According to PBE0+D3(BJ), ordered Mg0.25Zn0.75O (P-4m2, #115) (uniaxial strain ∥ [110]: +1.5%) has a calculated band gap of 3.6 eV. As measured, Mg0.25Zn0.75O (alloy, wurtzite, P63mc) has a band gap of 3.8 eV (film, 300 K, optical absorption).
According to vdW-DF-cx, InGaNSb (Cm) (on the lattice of InAlNSb) has a calculated band gap of 0.0 eV.
According to DFT-PBEsol, zinc-blende InP (F-43m) (+2.4% biaxial strain in the (110) plane, other dimensions held) (remark: doubtful: the gap is so narrow that the bands may be crossed or inverted) has a calculated band gap of 0.0 eV. In experiments on unstrained InP (sphalerite, F-43m), the band gap is 1.35 eV (at Γ).
At the DFT-PBE level, Zn2SeTe (P3m1) (-1.5% biaxial strain in the (11-20) plane) shows a calculated band gap of 0.6 eV. Experimentally, unstrained ZnSe0.5Te0.5 (alloy, F-43m) has a band gap of 2.3 eV.
According to GW (G₀W₀@PBE), Ge2SSe (Pmn21) has a calculated band gap of 1.1 eV. As measured, Ge2SSe (alloy, Pnma) has a band gap of 1.38 eV (polarised absorption and photoreflectance).
At the revPBE level, CdHgZnS3 (Imm2, #44) shows a calculated band gap of 0.8 eV.
At the DFT-HSE06 level, LiInW2O8 (P2) shows a calculated band gap of 4.5 eV.
At the rSCAN level, TiWN2 (P-6m2, #187) shows a calculated band gap of 0.0 eV.
At the PBEsol0 level, zirconium diselenide (P-3m1, #164) shows a calculated band gap of 1.2 eV. Experiment gives it an optical gap of 1.2 eV (nominal composition, actually Se-deficient, optical measurements).
According to DFT-PBE, ordered Sc1.5Al1.5YN4 (Cm, #8) (-2.4% isotropic strain within the (010) plane) has a calculated band gap of 0.8 eV.
According to GW (G₀W₀@LDA), SnPtS4 (P3m1, #156) has a calculated band gap of 1.3 eV.
According to DFT-PBE, ordered Mg0.25Zn0.75Se (Cm, #8) (remark: doubtful) has a calculated band gap of 1.4 eV.
According to HSE06@PBE, greenockite (cadmium sulfide) (+1% isotropic strain within the (0001) plane) has a calculated band gap of 2.0 eV. Experiment gives unstrained CdS (P63mc) a band gap of 2.42 eV.
At the DFT-HSE06 level, CaPb2Sn3O9 (P4mm, #99) shows a calculated band gap of 2.8 eV.
According to DFT-PBE, W3GeSi5 (Fmm2, #42) (10 GPa) has a calculated band gap of 0.0 eV.
At the DFT-PBEsol level, La6ZnSnC2 (P4/mmm) (on the lattice of La6ZnGeC2) shows a calculated band gap of 0.0 eV.
According to GFN1-xTB (tight binding), B6N5Sb (R32, #155) (remark: doubtful: it relaxed to a cell whose proportions differ from the given one's by over 8%) has a calculated band gap of 1.6 eV.
According to DFT-PBEsol, Ba3ZrTi2O9 (P-3m1, #164) (under +1.5% shear between [0001] and [1-100]) has a calculated band gap of 2.1 eV.
At the DFT-r2SCAN level, Pb4AlRuTa2O12 (I4/mmm, #139) shows a calculated band gap of 0.2 eV.
At the GW (G₀W₀@PBE) level, chlorargyrite (silver chloride) (uniaxial strain ∥ [001]: +1.6%) shows a calculated band gap of 2.3 eV. Experiment gives unstrained AgCl (Fm-3m) a band gap of 3.2 eV (298 K).
According to DFT (LDA), Nb3CN2 (C2/m, #12) (-2.25% isotropic strain within the (001) plane) has a calculated band gap of 0.0 eV.
At the WC level, NbZr3N4 (Cmmm) (+6.75% shear strain between [001] and [100]) shows a calculated band gap of 0.0 eV.
At the HSE06@PBE level, ordered Ga0.875Al0.125As (Cm, #8) (+1% isotropic strain within the (100) plane) shows a calculated band gap of 0.7 eV.
At the rev-vdW-DF2 level, ordered Sr0.5Ca0.5RuO3 (Amm2, #38) shows a calculated band gap of 0.0 eV.
According to GW (G₀W₀@PBE), ordered GeSe0.5Te0.5 (P2_1/m, #11) has a calculated band gap of 0.4 eV.
At the HSE06@PBE level, α-Si3N4 (P31c) (-2.25% biaxial strain in the (0001) plane) shows a calculated band gap of 6.6 eV. As measured, unstrained Si3N4 (P31c) has an optical gap of 5.6 eV (powder, diffuse reflectance edge).
At the HSE06@PBE level, Ga8PAs7 (Cm) (+1.8% shear strain between [001] and [010]) shows a calculated band gap of 1.0 eV.
According to HSE06@PBE, MoSeTe (Pm) (+1.5% uniaxial strain along [001]) has a calculated band gap of 1.2 eV.
According to r²SCAN+rVV10, Janus SnSSe has a calculated band gap of 1.2 eV. In the lab, SnSSe (alloy, P-3m1) shows a band gap of 1.59 eV (nanostructure, diffuse reflectance).
At the DFT-r2SCAN level, Cr2SbTe (P-6m2, #187) (+2.4% biaxial strain parallel to (0001), zero out-of-plane strain) shows a calculated band gap of 0.0 eV.
According to DFT (LDA), Cd5HgSe3Te3 (Cm, #8) (uniaxial strain ∥ [100]: +1%) has a calculated band gap of 0.0 eV.
According to DFT-r2SCAN, cubic perovskite BaMoO3 (Pm-3m) (+3% biaxial strain in the (110) plane) has a calculated band gap of 0.0 eV.